DFT results

formula	symmetry	system	theory	volume [Å³/atom]	measured
AlBSb2	R3m, no. 160	+0.75% biaxial strain in the (0001) plane	DFT (r2SCAN)	24	-
rhombohedral silver bismuth selenide	-	-	DFT-PBEsol	24	volume 24.77 Å³/atom (diffraction)